ordered Cd0.2Zn0.8S (R3m) (+2.4% biaxial strain in the (0001) plane) was studied in DFT (r2SCAN), where its calculated bandgap energy equals 2.13 eV. As measured, Cd0.2Zn0.8S (alloy, F-43m) has a band gap of 3.25 eV (film, 190 nm, optical absorption).
InAlPAs (Pmn21) was studied in B3LYP, where its calculated bandgap energy equals 2.10 eV.
Within HSE06@PBE, β-InSe (+0.8% biaxial strain in the (0001) plane) is found to have a calculated bandgap energy of 0.82 eV. Experimentally, InSe (P63/mmc) has a band gap of 1.34 eV (as the energy of the lowest free exciton, at 17 K, by optical absorption, on a single crystal).
MoW3S8 (Imm2) was studied in GFN1-xTB (tight binding), where its calculated bandgap energy equals 1.42 eV. Experimentally, Mo0.25W0.75S2 (alloy, P63/mmc) has an optical gap of 1.9 eV (1 layer, reflectance contrast at room temperature).
GeZrO4 (P-4m2) was studied in vdW-DF-cx, where its calculated bandgap energy equals 0.76 eV.
Within DFT-PBE, SrCaTiFeO6 (F-43m) is found to have a calculated bandgap energy of 0.00 eV.
ScAlSi2O7 (C2) (-0.75% biaxial strain in the (100) plane) was studied in GLLB-SC, where its calculated bandgap energy equals 8.11 eV.
Within DFT (LDA), Na6NBi (P-6m2) is found to have a calculated bandgap energy of 0.00 eV.
A sheet of CuO was studied in DFT (LDA), where its calculated bandgap energy equals 0.00 eV.
A sheet of In6TeS2Se3 (+2.4% biaxial strain in its plane) was studied in HSE06@PBE, where its calculated bandgap energy equals 1.70 eV.
Within HSE06@PBE, ordered ZnSe0.5Te0.5 (P3m1) (+3% shear strain between [11-20] and [1-100]) is found to have a calculated bandgap energy of 1.12 eV. Measurements on unstrained ZnSe0.5Te0.5 (alloy, F-43m) find a band gap of 2.3 eV.
Within revPBE, BaCaHf2O6 (P4/mmm) is found to have a calculated bandgap energy of 3.76 eV.
NaLiBa2Sb2 (P-62m) was studied in PW91, where its calculated bandgap energy equals 0.79 eV.
hexagonal diamond Si was studied in DFT-PBE, where its calculated bandgap energy equals 0.42 eV. In experiments on it, the optical gap is 1.2 eV (4H, single crystal).
Within HSE06@PBE, CuAu-ordered In0.5Ga0.5P is found to have a calculated bandgap energy of 1.48 eV. In the lab, In0.5Ga0.5P (alloy, F-43m) shows a band gap of 1.9 eV (298 K, direct, random alloy (disordered Ga/In)).
GaIn3O6 (R3) was studied in GW (G0W0@PBE), where its calculated bandgap energy equals 2.58 eV.
BaPbSn2S4 (C2/m) was studied in PBEsol0, where its calculated bandgap energy equals 1.86 eV.
Within hybrid DFT (HSE06), In5P4As (I-4) is found to have a calculated bandgap energy of 1.25 eV.
Within DFT-PBEsol, Mg2HfSiO6 (R3) (+2.4% uniaxial strain along [0001], other dimensions held) is found to have a calculated bandgap energy of 4.63 eV.
ZrSiC2 (P3m1) was studied in DFT (r2SCAN), where its calculated bandgap energy equals 1.39 eV.
Y9Sc2InN12 (C2/m) (+3% uniaxial strain along [001], other dimensions held) was studied in DFT-PBE, where its calculated bandgap energy equals 0.50 eV.
PtSi3P2 (P1) was studied in hybrid DFT (HSE06), where its calculated bandgap energy equals 1.02 eV.
antiperovskite Mn3GaC (Pm-3m) (no spin) was studied in WC, where its calculated bandgap energy equals 0.00 eV.
MgZnO2 (P-4m2) (at 10 GPa) was studied in r2SCAN+D3(BJ), where its calculated bandgap energy equals 2.77 eV. Experiment gives Mg0.5Zn0.5O (alloy) a band gap of 4.5 eV (film, metastable solid solution).